First-principles data

Rh3Al (Pm-3m)
functional: HSE06 hybrid DFT
computed band gap: 0.00 eV

CaMg3Se4 (Cm), at 2 GPa
functional: evGW0@PBEsol
computed band gap: 3.24 eV

tolovkite (IrSbS)
functional: HLE17
computed band gap: 1.25 eV

VGe2I6 (C2/m, no. 12)
functional: HSE06 hybrid DFT
computed band gap: 2.44 eV

Y4AsSbBi2 (P2/m, no. 10), constrained to the Sc4AsSbBi2 lattice
functional: HSE06 hybrid DFT
computed band gap: 0.00 eV

MgZrTiO5 (Cmc21, no. 36), at p = 8 GPa
functional: TASK
computed band gap: 4.28 eV

NbTiS4 (P-1, no. 2)
functional: HSE06+D3(BJ)
computed band gap: 0.00 eV

CsKScBiS4 (P2/m, no. 10)
functional: HSE06 hybrid DFT
computed band gap: 2.57 eV

Rb2InScS4 (P2/m, no. 10)
functional: DD-RSH-CAM+SOC
computed band gap: 3.06 eV

HfRu3B (Pm-3m, no. 221)
functional: HSE06 hybrid DFT
computed band gap: 0.00 eV

BeZnCdTe3 (Cc)
functional: HISS
computed band gap: 2.94 eV

MgZn2O3 (Cmc21)
functional: HSE06 hybrid DFT
computed band gap: 3.43 eV
lab value: MgZn2O3 (alloy, P63mc): band gap = 3.99 eV (film, optical transmission)

orthorhombic barium titanium oxide, shear strain of +1.12% between the [100] and [001] directions
functional: HSE06 hybrid DFT
computed band gap: 3.83 eV
lab value: BaTiO3 (P4mm): band gap = 3.2 eV (undoped)

BeZnCd2SeTe3 (Amm2, no. 38)
functional: AM05+U
computed band gap: 0.88 eV

In5N2As3 (Imm2)
functional: HISS
computed band gap: 0.00 eV

methane (CH4) (C2/c, no. 15), at p = 8 GPa
functional: DFT-LDA
computed band gap: 7.79 eV

pyrite-type PbO2 (Pa-3)
functional: revM11
computed band gap: 4.09 eV
lab value: PbO2 (β, P42/mnm): optical gap = 1.7 eV

chalcopyrite zinc silicon nitride
functional: GLLB-SC
computed band gap: 5.07 eV

RbCdIrBr4Cl2 (C2), +2.4% biaxial strain in the (100) plane
functional: DFT-LDA
computed band gap: 1.68 eV

NaLaVO4 (P4/nmm), -2.25% uniaxial strain along [001]
functional: HSE06 hybrid DFT
remark: not the ground state
computed band gap: 2.45 eV

NaGeSb (P63mc)
functional: HSE06 hybrid DFT
computed band gap: 0.48 eV

GeSi5C6 (Pmm2, no. 25), constrained to the SnSi5C6 lattice
functional: HSE06 hybrid DFT
computed band gap: 2.22 eV

Li2ScTlS2Se2 (P1, no. 1), -0.75% uniaxial deformation along [010]
functional: GW (G₀W₀@r2SCAN)
computed band gap: 3.05 eV

Ba2PbS3 (P-3m1, no. 164)
functional: HSE06 hybrid DFT
computed band gap: 2.81 eV

La2Cu (I4/mcm)
functional: HSE06 hybrid DFT
computed band gap: 0.00 eV

W3Ti (Ama2, no. 40), constrained to the W3Mo lattice
functional: DFT (PBEsol)
computed band gap: 0.00 eV

CaMgSe2 (P4/mmm, no. 123)
functional: PBEsol+D3
computed band gap: 1.33 eV

RhNiCuSn (F-43m, no. 216)
functional: HSE06 hybrid DFT
computed band gap: 0.00 eV

Sc2In2AlN5 (R-3m, no. 166)
functional: DD-PBE0
computed band gap: 2.36 eV

TaNb2Ti2Mo (Cmmm)
functional: PBEsol+SOC
computed band gap: 0.00 eV

Rb2AgBi (Cmcm, no. 63)
functional: DD-PBE0
computed band gap: 1.28 eV

Ni7Ge (Fm-3m)
functional: MS-B86bl
computed band gap: 0.00 eV